Simulation summary

Formula; Symmetry; Method; G-modulus [GPa]; Elastic modulus (E) [GPa]; experimental value
Ag3SnAs7; P2_1/m; DFT (r2SCAN); 25; 65; -
SrGaP; Pnma; DFT (r2SCAN); 16; 42; -
xenotime-type ErAsO4; -; DFT (r2SCAN); 65; 170; -
Ta3Ga2; P4/mbm; DFT (r2SCAN); 120; 300; -
Zr5Pb3Sn; P6_3/mcm; DFT (r2SCAN); 63; 156; -
cinnabar-type HgSe; P3221; r2SCAN+rVV10; 14; 36; HgSe (F-43m): shear modulus = 14.8 GPa (isotropic average of measured elastic constants)
Rb2ZrTe3; P21/c; r2SCAN+rVV10; 7; 18; -
AlS; P63/mmc; r2SCAN+rVV10; 21; 53; -
Zr4C3Bi; P63/mmc; DFT (r2SCAN); 97; 244; -
Ag4SnSe5; P-1; r2SCAN+rVV10; 8; 22; -
MnCu4; I4/m; DFT (r2SCAN); 58; 154; -
YNi5; P6/mmm; DFT (r2SCAN); 79; 204; -